{"formula": "AlGa5N6", "sg": "P-6m2, No. 187", "xc": "HSE06@PBE", "calculated direct gap E_g,dir [eV]": 2.913}
{"formula": "spinel MgCr2O4", "experiment": "ordered moment = 2.63 μB (for Cr, 4.2 K)", "xc": "PBEsol", "remark": "not the ground state", "Hill-averaged shear modulus G_H [GPa]": 72.66, "VRH Young's modulus [GPa]": 192.8, "elastic constant C11 [GPa]": 249.5, "elastic constant C12 [GPa]": 154.0, "elastic constant C44 [GPa]": 96.26, "highest spin magnetic moment among all atomic sites [μB]": 2.404}
{"formula": "V3InN4", "sg": "Pm-3m", "xc": "PBEsol", "remark": "not the ground state", "near-Fermi-level density of states (DOS, window half-width ≈ 0.2 eV) [states/eV per atom]": 0.776, "spin polarisation near the Fermi level [%]": 60.86, "highest spin magnetic moment among all atomic sites [μB]": 0.959}
{"formula": "CO2", "sg": "C2/c, No. 15", "experiment": "CO2 (Pa-3): volume = 14.82 Å³/atom (150 K, diffraction)", "xc": "LDA", "atomic volume [A^3/atom]": 7.4}
{"formula": "HfVSe4", "sg": "Pc, No. 7", "xc": "HSEsol", "magnetic moment per atom [μB/atom]": 0.17}
{"formula": "Pd3Al", "sg": "Pm-3m", "case": "on the lattice of Ni3Al", "xc": "WC", "calculated energy band gap [eV]": 0.00}
{"formula": "MnFeV4O12", "sg": "C2, No. 5", "xc": "PBE+U", "magnetic moment per atom [μB/atom]": 0.50}
{"formula": "CaSnS2", "sg": "R-3m, No. 166", "xc": "SevenNet-0 (machine-learned potential)", "bulk modulus B_0 [GPa]": 52}
{"formula": "CrFeZnAl", "sg": "P4mm, No. 99", "xc": "PBEsol", "magnetic moment per atom [μB/atom]": 1.23}
{"formula": "rock-salt BaSe", "sg": "Fm-3m", "experiment": "static permittivity = 10.7", "xc": "LDA", "static dielectric constant ε_0": 13.4}
{"formula": "TiNiAl2", "sg": "I4/mmm, No. 139", "case": "uniaxial strain ε = +4.5% along [001]", "xc": "r2SCAN", "magnetic moment per atom [μB/atom]": 0.46}
{"formula": "ordered In0.25Ga0.25Al0.5Sb", "sg": "P-4m2, No. 115", "xc": "RPBE", "atomic volume [A^3/atom]": 32.6}
{"formula": "hexagonal ZnTe", "sg": "P6_3mc, No. 186", "experiment": "volume = 27.59 Å³/atom (diffraction)", "xc": "bond-order (force field)", "atomic volume [A^3/atom]": 27.4}
{"formula": "GeSb2S4", "sg": "R3m, No. 160", "xc": "LDA", "formation enthalpy [eV atom⁻¹]": -0.29}
{"formula": "LiPdGaCl6", "sg": "P-31c, No. 163", "xc": "PBEsol", "formation enthalpy [eV atom⁻¹]": -0.96}
{"formula": "O3-type NaCrO2", "case": "uniaxial strain ε = -3% along [1-100]", "xc": "LDA", "remark": "not the ground state", "magnetic moment per atom [μB/atom]": 0.75}